{"compound": "La4Bi2MgO4", "space_group": "I4/mmm", "method": "r2SCAN", "mass density [g/cm3]": 7.55, "energy relative to competing phases [meV atom⁻¹]": 40, "atomization energy per atom [eV atom⁻¹]": 5.70}
{"compound": "Cu3SbS3", "space_group": "Pnma", "method": "HSE06+D3", "formation energy [eV atom⁻¹]": -0.3, "measured": "Cu3SbS3 (P21/c): formation enthalpy = -189.3 kJ/mol (powder, 298 K, EMF with solid electrolyte)"}
{"compound": "Sr2SnGe3(PO4)6", "space_group": "Cm", "method": "r2SCANh", "calculated band gap [eV]": 5.9}
{"compound": "Cu2MgO4", "space_group": "I41/amd", "method": "r2SCAN+U", "mass density [g/cm3]": 4.57, "energy relative to competing phases [meV atom⁻¹]": 102}
{"compound": "CaB2O4", "space_group": "P21", "system": "(101) surface", "method": "r2SCAN", "surface energy per unit area [J/m²]": 1.0}
{"compound": "TiBeSi(3 0 1) surface", "space_group": "Pnma", "method": "r2SCAN", "workfunction [eV]": 4.1}
{"compound": "BeAl2C2(0001) surface", "space_group": "P63/mmc", "method": "r2SCAN", "remark": "may be polar", "surface energy per unit area [J/m²]": 1.6}
{"compound": "BaCu2Te2", "space_group": "Pnma", "method": "r2SCAN", "mass density [g/cm3]": 6.67, "energy relative to competing phases [meV atom⁻¹]": 28, "atomization energy per atom [eV atom⁻¹]": 3.74}
{"compound": "KSbTe2", "space_group": "R-3m", "method": "r2SCAN+rVV10", "compression modulus [GPa]": 31}
{"compound": "LiAl5As4S2", "space_group": "Pmc21", "method": "r2SCAN+rVV10", "total magnetic moment per atom [μB/atom]": 0.0}
{"compound": "Sr4Fe4O11", "space_group": "Cmmm", "method": "r2SCAN+U", "highest magnetic moment on any atom [μ_B]": 3.84, "magnetic polarization J [T]": 0.00, "lowest energy among non-FM spin configurations, referenced to FM [meV per magnetic atom]": -119, "measured": "ordered moment = 3.55 μB (orthorhombic oxygen-vacancy-ordered perovskite, powder, for Fe, neutron diffraction)"}
{"compound": "Li2Hf3N4(0 1 1) surface", "space_group": "Immm", "method": "r2SCAN", "surface energy per unit area [J/m²]": 1.0}
{"compound": "Cs2GeF6", "space_group": "Fm-3m", "method": "evGW0", "calculated band gap [eV]": 12.0}
{"compound": "BaCuAl(1 1 1) surface", "space_group": "P213", "method": "r2SCAN", "surface energy per unit area [J/m²]": 0.8}
{"compound": "C15 TaCo2", "method": "r2SCAN", "lowest energy among non-FM spin configurations, referenced to FM [meV per magnetic atom]": 35}
{"compound": "Hf10Ta2Be4HgSi8Te4", "space_group": "C2/m", "method": "r2SCAN+rVV10", "mass density [g/cm3]": 9.44, "density of states at the Fermi level [per eV per atom]": 0.28}